Crystal  Space group  System  Theory  Result  experiment
Mo6GaSi  Pm-3  -  r2SCAN  a-axis lattice constant 4.911 angstrom  -
NaAuI4O12  P1  Ti substituting for I (site 2 of 4), 1 in 8  HSE06  a-axis lattice constant 5.725 angstrom; b lattice parameter 7.054 angstrom; lattice parameter c 7.834 angstrom; average distance from the impurity site to the 3 nearest atoms 1.810 angstrom; volume change per atom -3.471 %  -
LaCu2GeSi  No. 107  point defect Sb_{Si}, 1-in-5 replacement  r2SCAN  a-axis lattice constant 4.216 angstrom; lattice parameter c 10.14 angstrom; average distance from the impurity site to the 5 nearest atoms 2.671 angstrom; volume change per atom 2.669 %  -
YCuIn  No. 189  -  r2SCAN  a-axis lattice constant 7.427 angstrom; lattice parameter c 3.944 angstrom; volumetric mass density 7.067 g cm⁻³; mean NN distance 2.834 angstrom; shortest interatomic distance 2.725 angstrom  -
Ca2SCl2  No. 166  point defect O_{S}, 1-in-7 replacement  r2SCAN+D3(BJ)  a-axis lattice constant 3.995 angstrom; lattice parameter c 27.01 angstrom; average distance from the impurity site to the 6 nearest atoms 2.623 angstrom; volume change per atom -2.646 %  -
Ga4PAs2Sb  No. 115  point defect N_{As}, 1-in-8 replacement  r2SCAN  a-axis lattice constant 4.013 angstrom; lattice parameter c 11.24 angstrom; average distance from the impurity site to the 4 nearest atoms 2.070 angstrom; volume change per atom -4.057 %  -
Mg3CdZn2O6  No. 25  point defect Hg_{Zn} (site 1 of 2), 1-in-8 replacement  r2SCAN  a-axis lattice constant 3.302 angstrom; b lattice parameter 3.302 angstrom; lattice parameter c 13.97 angstrom; average distance from the impurity site to the 4 nearest atoms 2.236 angstrom; volume change per atom 1.692 %  -
GaGeO3  No. 162  point defect Si_{Ga}, 1-in-6 replacement  r2SCAN  a-axis lattice constant 4.943 angstrom; lattice parameter c 5.973 angstrom; average distance from the impurity site to the 6 nearest atoms 1.814 angstrom; volume change per atom 1.057 %  -
SrCa2Zn2  C2/m  La substituting for Sr, 1 in 5  r2SCAN  a-axis lattice constant 4.434 angstrom; b lattice parameter 16.20 angstrom; lattice parameter c 4.346 angstrom; average distance from the impurity site to the 2 nearest atoms 3.264 angstrom; volume change per atom -1.909 %  -
melilite-type Sr2MgSi2O7  -  point defect Lu_{Sr}, 1-in-8 replacement  r2SCAN  a-axis lattice constant 8.016 angstrom; lattice parameter c 5.091 angstrom; average distance from the impurity site to the 8 nearest atoms 2.447 angstrom; volume change per atom -1.347 %  -
chalcopyrite ZnSnSb2  -  point defect Al_{Sn}, 1-in-10 replacement  r2SCAN  a-axis lattice constant 6.288 angstrom; lattice parameter c 12.61 angstrom; average distance from the impurity site to the 4 nearest atoms 2.684 angstrom; volume change per atom -1.171 %  -
TbRuGa3  No. 221  -  PBEsol  a-axis lattice constant 6.327 angstrom  -
ScCu4Sn  No. 216  point defect Zn_{Cu}, 1-in-16 replacement  r2SCAN  a-axis lattice constant 7.077 angstrom; average distance from the impurity site to the 6 nearest atoms 2.493 angstrom; volume change per atom 1.129 %  -
GeSi2  P63/mmc  Mg substituting for Si (next to 4 Si), 1 in 24  r2SCAN  a-axis lattice constant 3.891 angstrom; lattice parameter c 19.44 angstrom; average distance from the impurity site to the 4 nearest atoms 2.573 angstrom; volume change per atom 1.554 %  -
LiC2HO2  No. 2  -  r2SCAN  a-axis lattice constant 3.314 angstrom; b lattice parameter 4.922 angstrom; lattice parameter c 7.450 angstrom; volumetric mass density 1.829 g cm⁻³; mean NN distance 1.318 angstrom; shortest interatomic distance 1.085 angstrom  a = 3.339, b = 4.93, c = 7.474 Å (120 K, X-ray diffraction, on the paper's own axes)
Ca2GaAl2  No. 12  -  r2SCAN  a-axis lattice constant 10.94 angstrom; b lattice parameter 4.480 angstrom; lattice parameter c 11.09 angstrom  -